Computed values

r2SCAN meta-GGA gives monoclinic Al2Au4Ca3 (C2/m) a cell volume per atom of 22.1 Å^3/atom. r2SCAN meta-GGA predicts that MgNi5As2 (Immm) has a cell volume per atom of 13.2 Å^3/atom. r2SCAN+rVV10 predicts that tetragonal Bi3La4O2Sr2 (I4/mmm) has a cell volume per atom of 29.7 Å^3/atom. r2SCAN+rVV10 gives monoclinic ordered RbLiPS3 (C2/m) a cell volume per atom of 25.1 Å^3/atom. r2SCAN+U predicts that monoclinic BiFe2GaO6 (C2/c) has a cell volume per atom of 13.8 Å^3/atom. r2SCAN+U+rVV10 predicts that MgCoBr4 (C2/m) has a cell volume per atom of 25.7 Å^3/atom. r2SCAN meta-GGA gives orthorhombic Co5InY12 (Immm) a cell volume per atom of 24.9 Å^3/atom. r2SCAN+U gives monoclinic F3V (P2_1/c) a cell volume per atom of 12.8 Å^3/atom. In experiments on F3V (R-3c), the volume is 12.95 Å³/atom (diffraction). r2SCAN+rVV10 gives orthorhombic Se2Tb2Te (Immm) a cell volume per atom of 31.8 Å^3/atom. r2SCAN meta-GGA gives tetragonal CaLa3Mg2 (P4/mmm) a cell volume per atom of 34.5 Å^3/atom. r2SCAN+U+rVV10 gives MoOF (P3m1) a cell volume per atom of 12.7 Å^3/atom. r2SCAN meta-GGA predicts that trigonal Co2Ga2Ge (P-3m1) has a cell volume per atom of 13.3 Å^3/atom. r2SCAN meta-GGA gives MgZnGe (Pnma) a cell volume per atom of 17.6 Å^3/atom. r2SCAN meta-GGA gives orthorhombic Au6Ca3Zn5 (Pmmn) a cell volume per atom of 19.3 Å^3/atom. r2SCAN meta-GGA predicts that monoclinic NaO6PbTi2 (C2/c) has a cell volume per atom of 15.0 Å^3/atom. r2SCAN meta-GGA predicts that HfZrTi2As2 (I4mm) has a cell volume per atom of 17.5 Å^3/atom. r2SCAN meta-GGA gives NaSrRuO4 (I4mm) a cell volume per atom of 13.1 Å^3/atom. r2SCAN+U predicts that Mn9TiO20 (C2/m) has a cell volume per atom of 11.1 Å^3/atom. r2SCAN+rVV10 predicts that monoclinic C12H8CaN2O6 (P2_1/c) has a cell volume per atom of 9.7 Å^3/atom. r2SCAN+U+rVV10 gives cubic Cl6MnPbRb2 (Fm-3m) a cell volume per atom of 29.9 Å^3/atom. r2SCAN meta-GGA predicts that monoclinic CsF8Pu2 (C2/m) has a cell volume per atom of 16.4 Å^3/atom. r2SCAN meta-GGA predicts that orthorhombic AlCu2F6 (Pnnm) has a cell volume per atom of 12.2 Å^3/atom. r2SCAN meta-GGA predicts that Sc3Ni6Al2 (Im-3m) has a cell volume per atom of 14.2 Å^3/atom. r2SCAN+rVV10 gives Ba8Rh3Au (R-3m) a cell volume per atom of 42.3 Å^3/atom.